DFT results

When monoclinic TeSe2 (space group C2) (at 8 GPa) is calculated with HSE06+D3(BJ), the calculated E_g is 0.0 eV. We ran r2SCAN+SOC on Y2C electride (space group R-3m) and found that its calculated E_g is 0.0 eV. In experiments on it, the band gap is 0 eV (metallic, no gap). When trigonal In7Zn2 (space group P-31m) is calculated with HSE12s, the calculated E_g is 0.0 eV. When elpasolite cesium silver bismuth bromide (at 6 GPa) is calculated with HSE06, the calculated E_g is 1.8 eV. Experiment gives Cs2AgBiBr6 (double perovskite, Fm-3m) at ambient pressure a band gap of 1.95 eV. We ran HSE06 on orthorhombic ordered In0.25Ga0.5Al0.25As (space group Amm2) and found that its calculated E_g is 1.2 eV. We ran HSE06 on Hf3VC4 (space group Pmmm) (on the lattice of Hf3TaC4) and found that its calculated E_g is 0.0 eV. When monoclinic KGaSe2 (space group C2/c) is calculated with PBEsol, the calculated E_g is 2.4 eV. We ran HSE06 on BaPbF6 (space group R-3) and found that its calculated E_g is 5.3 eV. When tetragonal BaGa4Si3 (space group P4/mmm) is calculated with AM05, the calculated E_g is 0.0 eV. We ran PBEsol on rhombohedral Cd2Zn5S4Se3 (space group R3m) and found that its calculated E_g is 0.7 eV. We ran HSE06 on trigonal Pb2ZnSSe2 (space group P-3m1) (on the lattice of Pb2SnSSe2) and found that its calculated E_g is 0.9 eV. We ran r2SCANh on Al3GaP2As2 (space group Pmm2) and found that its calculated E_g is 2.2 eV. We ran HSE06 on rock-salt InP (space group Fm-3m) (-0.5% biaxial strain in the (110) plane) and found that its calculated E_g is 0.0 eV. In the lab, InP (phase not stated) shows a band gap of 1.35 eV (p-type layer). We ran PBE0 on monoclinic GeSiN2O (space group Cm) (+1.5% biaxial strain in the (001) plane) and found that its calculated E_g is 5.9 eV. We ran r2SCAN0 on SrNi2F6 (space group P-31m) and found that its calculated E_g is 7.8 eV. When Sc7AlN8 (space group Cmmm) is calculated with HSE06, the calculated E_g is 1.2 eV. We ran HSE06 on tetragonal AlScCu2O2Te2 (space group P4mm) and found that its calculated E_g is 0.0 eV. We ran HSE06 on zincblende aluminum phosphide (space group F-43m) and found that its calculated E_g is 2.3 eV. As measured, AlP (F-43m) has a band gap of 2.45 eV (300 K). We ran PBE0 on wurtzite ZnSe (space group P63mc) (-0.5% uniaxial strain along [11-20]) and found that its calculated E_g is 3.1 eV. Experiment gives unstrained ZnSe (wurtzite, P63mc) a band gap of 2.8 eV (0 K, direct). When Ruddlesden-Popper Sr2TiO4 (space group I4/mmm) is calculated with PBEsol, the calculated E_g is 2.0 eV. As measured, it has a band gap of 3.52 eV (powder, 295 K, diffuse reflectance). We ran SG4 on hexagonal beryllium oxide (space group P63/m) (at 1.5 GPa) and found that its calculated E_g is 6.6 eV. Experimentally, BeO (wurtzite, P63mc) at ambient pressure has a band gap of 10.59 eV. When WPt3 (space group I4/mmm) is calculated with HISS, the calculated E_g is 0.0 eV. When monoclinic Sc2CuAgSn2S6 (space group Cm) is calculated with LDA+U, the calculated E_g is 0.8 eV. When orthorhombic TaWGe2Si2 (space group Cmmm) is calculated with HISS, the calculated E_g is 0.0 eV.